Calculated properties

1. tetragonal WIr (P4/mmm, #123): PBE (remark: without LO-TO splitting) top zone-centre optical mode 149 cm⁻¹
2. hexagonal V₆CoCu (P-6m2, #187): MACE-MPA-0 (machine-learned potential) (remark: without LO-TO splitting) top zone-centre optical mode 200 cm⁻¹
3. AlTi2VO8 (I-4): PET-MAD-S 1.6 (machine-learned potential) (remark: without LO-TO splitting) top zone-centre optical mode 831 cm⁻¹
4. Pt₃Te₂, 2D slab, biaxial in-plane strain ε = +2%: PET-OMat-S (machine-learned potential) (remark: without LO-TO splitting) top zone-centre optical mode 197 cm⁻¹
5. hexagonal Zr₃Se (P6₃22, #182): PBE (remark: without LO-TO splitting) top zone-centre optical mode 302 cm⁻¹
6. cubic Au₃Zn (Pm-3m, #221): PET-OMat-S (machine-learned potential) (remark: without LO-TO splitting) top zone-centre optical mode 135 cm⁻¹
7. C15 CaAl₂ (Fd-3m, #227), under 0.5 GPa pressure: PBEsol (remark: without LO-TO splitting) top zone-centre optical mode 366 cm⁻¹
8. orthorhombic Si₅CGe₄ (Imm2, #44), +0.5% (001) biaxial strain: PBEsol (remark: without LO-TO splitting) top zone-centre optical mode 722 cm⁻¹
9. rhombohedral RuFe₃Sn₄ (R3, #146): PET-OMat-S (machine-learned potential) (remark: without LO-TO splitting) top zone-centre optical mode 235 cm⁻¹
10. rhombohedral NaInClI (R3m, #160), under 2 GPa pressure: PBE (remark: without LO-TO splitting) top zone-centre optical mode 156 cm⁻¹
11. 2H-SiGe, [1-100] axis strained uniaxially by +2%: Tersoff (force field) (remark: without LO-TO splitting) top zone-centre optical mode 444 cm⁻¹ [lab value: Si0.5Ge0.5 (diamond-type random alloy, Fd-3m): highest zone-centre phonon = 490 cm⁻¹ (film, 300 K, Raman scattering)]
12. orthorhombic InBAsSb (Pmm2, #25): PET-OMat-S (machine-learned potential) (remark: doubtful: it relaxed to a cell whose proportions differ from the given one's by over 8%; without LO-TO splitting) top zone-centre optical mode 570 cm⁻¹
13. rhombohedral MgGa₂Sb₂ (R-3m, #166): WC (remark: without LO-TO splitting) top zone-centre optical mode 251 cm⁻¹
14. orthorhombic Na₂AuP (Cmcm, #63), [001] axis strained uniaxially by -0.5%: PBE (remark: without LO-TO splitting) top zone-centre optical mode 331 cm⁻¹
15. rhombohedral lithium aluminum telluride (R-3m, #166): LDA (remark: without LO-TO splitting) top zone-centre optical mode 349 cm⁻¹
16. monoclinic Li₆TaNbO₁₆ (C2, #5): SevenNet-l3i5 (machine-learned potential) (remark: without LO-TO splitting) top zone-centre optical mode 945 cm⁻¹
17. rock-salt sodium hydride, -1% (001) biaxial strain: LDA (remark: without LO-TO splitting) top zone-centre optical mode 594 cm⁻¹ [lab value: unstrained NaH (Fm-3m): highest zone-centre phonon = 500.3 cm⁻¹ (powder, zone-centre TO phonon)]
18. CaF2-type cobalt disilicide: PBEsol (remark: without LO-TO splitting) top zone-centre optical mode 345 cm⁻¹
19. tetragonal Ga₂Al₂AsSb₃ (P-4m2, #115): MACE-MPA-0 (machine-learned potential) (remark: without LO-TO splitting) top zone-centre optical mode 298 cm⁻¹
20. rhombohedral Mg₂Hg₆SeSTe₆ (R3m, #160): PET-OMat-S (machine-learned potential) (remark: without LO-TO splitting) top zone-centre optical mode 304 cm⁻¹
21. trigonal MgCuSSe (P3m1, #156): r²SCAN (remark: without LO-TO splitting) top zone-centre optical mode 373 cm⁻¹
22. cubic magnesium plumbide (Fm-3m, #225), -1.5% (001) biaxial strain: PBE (remark: without LO-TO splitting) top zone-centre optical mode 204 cm⁻¹
23. rhombohedral WSTe (R3m, #160), +1% equibiaxial strain in (0001), other strain components zero: PET-OMat-S+D3(BJ) (machine-learned potential) (remark: without LO-TO splitting) top zone-centre optical mode 392 cm⁻¹
24. tetragonal hafnium oxide: vdW-DF-cx (remark: without LO-TO splitting) top zone-centre optical mode 676 cm⁻¹ [lab value: HfO2 (P21/c): highest zone-centre phonon = 773 cm⁻¹ (Raman scattering)]